First-principles data

crystal, space group, theory, calculated band gap [eV], experiment
tetragonal TiSiTe, I4/mmm, r2SCAN+rVV10, 0.0, -
monoclinic Rb₂GeOS₂, C2/m, HSE06, 4.1, -
SbPoCl, P63mc, HSE06+D3, 0.6, -
rhombohedral CdGeO₃, R-3c, HSE06, 2.9, -
tetragonal SnZnTe₅, I-4, HSE06, 1.2, -
monoclinic Hg₂AsCl, P2/m, HSE06, 0.8, -
Li2Ti6O13, C2/m, HSE06, 4.7, band gap 3.52 eV (powder)
orthorhombic Sn₂ClF₃, Cmcm, r2SCAN+rVV10, 3.1, -
rhombohedral Bi₂TeCl, R-3m, HSE06, 0.1, -
trigonal Tl₂O, P-3m1, HSE06+D3, 0.7, -
monoclinic TeSe₅, C2, HSE06, 1.0, -
hexagonal Cd₃Cu₂Ca, P6/mmm, r²SCAN, 0.0, -
trigonal ordered MnI₁.₅Br₀.₅, P3m1, r2SCAN+rVV10, 1.9, -
hexagonal ReNaP₂, P6₃/mmc, HSE06 with spin-orbit coupling, 1.2, -
CsGaSn5, I-4m2, PBE, 0.0, -
Cu2TeS3, Cc, DD-r2SCANH with spin-orbit coupling, 1.2, -
rhombohedral PtTcB, R-3m, r²SCAN, 0.0, -
trigonal Y₂CI₂, P-3m1, HSE06+D3, 1.0, -
monoclinic Ni₈Ta₈GeSi₇, Pm, r²SCAN, 0.0, -
orthorhombic Ag₂NO₃Cl, Pnma, HSE06, 3.2, -
tetragonal CuZrSiAs, P4/nmm, r²SCAN, 0.0, -
tetragonal YOI, P4/nmm, HSE06, 4.5, -
B4P4N4Se3, Cm, HSE06, 2.9, -
Na2S2O5, P21/m, HSE06, 4.7, -
monoclinic Ga₂Sr₃Se₆, C2/c, DD-r2SCANH with spin-orbit coupling, 3.6, -
cubic Al₂CdSe₄, Fd-3m, an optimally tuned hybrid with spin-orbit coupling, 2.8, "Al2CdSe4 (I-4): band gap 3.08 eV (13 K, optical energy gap)"
rhombohedral LiCN₂H, R3, HSE06, 5.0, -
hexagonal NeAs₂, P6₃/mmc, HSE06, 2.2, -
CdSb2Se, P63/mmc, r2SCAN+rVV10, 0.0, -
tetragonal CaHI, P4/nmm, G0W0 with spin-orbit coupling, 5.1, -
rhombohedral Zn₂Ba₂I, R-3m, r2SCAN+rVV10, 0.0, -
monoclinic W₄Na₂O₁₃, C2, HSE06, 3.2, W4Na2O13 (P-1): band gap 3.1 eV